{"formula": "Nb-Pt-Al compound Nb6PtAl", "sg": "Pm-3, no. 200", "xc": "optPBE-vdW", "E_f [eV per atom]": -0.31}
{"formula": "In2TeSeH2", "sg": "P-6m2", "xc": "HISS", "computed bandgap energy [eV]": 0.00}
{"formula": "Ag-Zn compound AgZn2", "sg": "P-3m1, no. 164", "case": "keeping the PtZn2 lattice", "xc": "PBEsol", "lowest optical-branch frequency at the BZ center (negative for an imaginary mode) [cm^-1]": 91.15}
{"formula": "RuNO2F6", "sg": "Cmmm, no. 65", "xc": "LDA", "mean atomic volume [Å³/atom]": 11.7}
{"formula": "La-Mg-Pd-Zn compound LaMgPd2Zn", "sg": "I-4m2, no. 119", "xc": "r2SCAN", "ρ_0λ along c [10⁻¹⁶ Ω m²]": 15.36}
{"formula": "calcium tantalum oxide (CaTa2O6)", "sg": "P4/mmm, no. 123", "xc": "r2SCAN", "density [g/cm^3]": 6.851, "mean nearest-neighbor separation [Å]": 2.034, "lattice parameter a [Å]": 3.910, "lattice parameter c [Å]": 7.894, "⟨d⟩ from the Ca site to its 12 NNs [Å]": 2.688}
{"formula": "CsRbNaAlH6", "sg": "F-43m, no. 216", "xc": "r2SCAN", "lattice parameter a [Å]": 8.444, "density [g/cm^3]": 3.027, "mean nearest-neighbor separation [Å]": 2.094, "shortest Al–X distance (X in the first shell) [Å]": 1.786, "longest Al bond length in the first coordination shell [Å]": 1.786}
{"formula": "Cd3Hg3S2Se4", "sg": "P-3m1, no. 164", "xc": "r2SCAN", "E_f [eV per atom]": -0.40}
{"formula": "L12 Pd3Au", "sg": "Pm-3m, no. 221", "xc": "LDA", "remark": "doubtful", "mean Fermi speed [10⁵ m/s]": 2.452}
{"formula": "barium molybdenum oxide (BaMoO4)", "sg": "I41/amd, no. 141", "xc": "r2SCAN", "remark": "without LO-TO splitting", "ω_max(Γ) [cm^-1]": 920, "measured": "BaMoO4 (I41/a): highest zone-centre phonon 892 cm⁻¹ (spontaneous Raman)"}
{"formula": "ZnPbP2", "sg": "I-42d", "xc": "HSE06", "computed bandgap energy [eV]": 0.53}
{"formula": "Ca-Zr-Ni compound CaZr2Ni2", "sg": "I4/mmm, no. 139", "xc": "HISS", "remark": "without LO-TO splitting", "ω_max(Γ) [cm^-1]": 259}
{"formula": "HfIr2Zn", "sg": "P4/mmm", "xc": "r2SCAN+SOC", "mean atomic volume [Å³/atom]": 15.3}
{"formula": "Sc-Ag-Ga compound ScAgGa", "sg": "Cmcm, no. 63", "xc": "LDA", "near-Fermi-level density of states (DOS, window half-width ≈ 0.4 eV) [states/eV per atom]": 0.703}
{"formula": "magnesium gallium tin nitride (MgGa2SnN4)", "sg": "I-42m, no. 121", "xc": "PBEsol on HSE06 bands with spin–orbit coupling", "electron mobility (directional average, 300 K) [cm²/(V s)]": 1398, "ab-plane electron mobility μ_e at T = 300 K [cm²/(V s)]": 1412, "electron mobility (∥ c, 300 K) [cm²/(V s)]": 1368, "hole mobility μ_h at 300 K (averaged over directions) [cm²/(V s)]": 47.65, "in-plane (ab) hole mobility at 300 K [cm²/(V s)]": 48.60, "μ_h along c at 300 K [cm²/(V s)]": 45.75}
{"formula": "ordered Hf0.5Zr0.5O2", "sg": "I-4m2, no. 119", "case": "+1.5% (001) biaxial strain", "xc": "WC", "computed bandgap energy [eV]": 3.82}
{"formula": "strontium telluride (Sr4Te3)", "sg": "R-3m, no. 166", "xc": "PET-OMat-S+D3(BJ) (machine-learned potential)", "polycrystalline shear modulus in the Voigt-Reuss-Hill approximation [GPa]": 12.78, "isotropic Young's modulus in the Voigt–Reuss–Hill (VRH) scheme [GPa]": 32.62, "elastic constant C11 [GPa]": 42.04, "elastic constant C12 [GPa]": 16.34, "elastic constant C13 [GPa]": 16.57, "elastic constant C33 [GPa]": 35.99}
{"formula": "BaSr2ZrSn2O9", "sg": "P3m1, no. 156", "xc": "r2SCAN", "remark": "doubtful", "m_h* (harmonic average over directions) [m₀]": 1.185}
{"formula": "Cs2VI3F", "sg": "Immm, no. 71", "xc": "MS1", "maximum site-projected spin moment [Bohr magnetons]": 2.691}
{"formula": "ordered MgSe0.5Te0.5", "sg": "R3m, no. 160", "xc": "r2SCAN", "lowest optical-branch frequency at the BZ center (negative for an imaginary mode) [cm^-1]": 50.03, "average lattice thermal conductivity at 300 K [W/mK]": 13.45, "phonon thermal conductivity perpendicular to the c-axis at 300 K [W/mK]": 14.52, "c-axis lattice thermal conductivity at 300 K [W/mK]": 11.32, "direction-averaged lattice contribution to the thermal conductivity at 300 K with every element isotopically pure [W/mK]": 14.29}
{"formula": "NaGeO6I", "sg": "P312, no. 149", "case": "-1% (0001) biaxial strain", "xc": "PBEsol", "computed direct gap E_g,dir [eV]": 2.914}
{"formula": "orthorhombic WP", "xc": "HISS", "computed bandgap energy [eV]": 0.00, "measured": "band gap 0 eV (a metal, no gap)"}
{"formula": "Zn3S2Se", "sg": "Immm, no. 71", "xc": "r2SCAN", "E_f [eV per atom]": -0.63}
{"formula": "Ir-Au-Cu compound IrAuCu2", "sg": "R3m, no. 160", "xc": "PBEsol", "remark": "without LO-TO splitting", "ω_max(Γ) [cm^-1]": 255}
{"formula": "magnesium zirconium oxide (Mg6ZrO8)", "sg": "Fm-3m, no. 225", "xc": "PBEsol+U+D3(BJ)-ATM", "remark": "without LO-TO splitting", "ω_max(Γ) [cm^-1]": 674}
{"formula": "titanium platinum tin silicide (Ti2Pt2SnSi)", "sg": "P-4m2, no. 115", "xc": "TM", "mean atomic volume [Å³/atom]": 18.0}
{"formula": "MgCN2", "sg": "R-3m, no. 166", "case": "[11-20] axis strained uniaxially by -1%", "xc": "r2SCAN", "remark": "without LO-TO splitting", "ω_max(Γ) [cm^-1]": 2180}
{"formula": "Mg-Ta-Ti compound MgTa2Ti", "sg": "P4/mmm, no. 123", "xc": "optB88-vdW", "remark": "without LO-TO splitting", "ω_max(Γ) [cm^-1]": 244}
{"formula": "Zr-Au-Zn compound ZrAuZn", "sg": "I4mm, no. 107", "xc": "HSE06", "near-Fermi-level density of states (DOS, window half-width ≈ 0.2 eV) [states/eV per atom]": 0.615, "mean Fermi speed [10⁵ m/s]": 4.898}
{"formula": "barium gold arsenide (Ba2AuAs)", "sg": "Fm-3m, no. 225", "xc": "M06-HF", "computed direct gap E_g,dir [eV]": 5.350}
{"formula": "barium strontium tin sulfide (BaSr3Sn2S8)", "sg": "C2, no. 5", "xc": "MACE-MPA-0 (machine-learned potential)", "v_t (polycrystal) [km s⁻¹]": 2.076, "θ_D from the mean sound velocity [K]": 224.0}
{"formula": "Cd-Zr-Zn compound CdZrZn2", "sg": "P4/mmm, no. 123", "xc": "r2SCAN", "ρλ perpendicular to the c-axis [10⁻¹⁶ Ω m²]": 11.11, "ρ_0λ along c [10⁻¹⁶ Ω m²]": 13.56}